Simulation summary

MgCdPb₂P₄ (I4̄, tetragonal) | LDA (remark: doubtful: it includes the strain energy of another functional's geometry) | ΔH_f: 0.03 eV atom⁻¹
chalcopyrite BeGeN₂, (001) biaxial strain, ε = +2.4% | r2SCAN | calculated band gap E_g: 3.54 eV; vs observed: unstrained BeGeN2 (Pmc21): band gap 4.9 eV (powder, diffuse reflectance)
Cd₂HgZnS₄ (R3m, rhombohedral) | r2SCAN | harmonic mean of the directional hole effective masses: 0.337 m_0
ordered Sc₀.₅In₀.₅N (I4₁/amd, tetragonal), at 5 GPa | r2SCAN | V/N: 11.8 Å³/atom
Hf₂Mn₃Fe (R3̄m, rhombohedral), ε_[0001] = -1%, uniaxial | vdW-DF-cx | net spin moment: 0.52 Bohr magnetons per atom
K₅H₄Cl (Immm, orthorhombic) | PBEsol | lowest zone-centre optic mode frequency (negative when imaginary): 44.02 cm-1 | ε_∞ (isotropic average): 2.717 | polarization-averaged long-wavelength refractive index: 1.648
Sc₂In₃AlN₆ (Cmmm, orthorhombic) | r2SCAN | electron band mass: 0.17 m_0
SrMg2Ti2O7 (Imm2), -1% uniaxial strain along [100] | r2SCAN | lowest zone-centre optic mode frequency (negative when imaginary): -65.51 cm-1 | ε_∞ (isotropic average): 4.550 | polarization-averaged long-wavelength refractive index: 2.133